Crystal  Space group  Case  Method  Volume [Å³/atom]  experiment
Cs2ReI6  Fm-3m  -  r2SCAN+rVV10  41.1  -
LuKTe2  P6_3/mmc  -  r2SCAN+rVV10  33.8  -
CuCsO  Cmcm  -  DFT-r2SCAN  26.1  volume = 25.60 Å³/atom (diffraction)
Mn3Si  Pm-3n  no spin  DFT-PBE  10.9  Mn3Si (Fm-3m): volume = 11.71 Å³/atom (diffraction)
SnPt2Sc2  Immm  -  DFT-r2SCAN  19.4  -
CrNb3N4  Pm-3m  -  DFT-PBE  10.4  -
SnCu2Br2Cl4  P1  -  DFT-HSE06  28.9  -
Li4Mo5F19  C2/c  -  r2SCAN+U  12.2  -
Pd2GaSb  Pmn21  -  DFT-r2SCAN  17.9  -
RbCdN3O6  R3  -  DFT-PBE  15.2  volume = 14.11 Å³/atom (diffraction)
Al2AsP  P-4m2  -  DFT-r2SCAN  21.7  -
Bi2AgKO4  C2  -  DFT-r2SCAN  17.7  -
ZnKAs  P-6m2  -  DFT-PBE  27.4  ZnKAs (P63/mmc): volume = 26.43 Å³/atom (diffraction)
yttrium iodide (YI3)  P6_3/mmc  -  HSE06+D3  44.6  YI3 (R-3): volume = 42.23 Å³/atom (293 K, diffraction)
VCaNaF5  Cc  -  r2SCAN+U  13.5  -
PtK2SbAs  Amm2  no spin  DFT-r2SCAN  30.7  -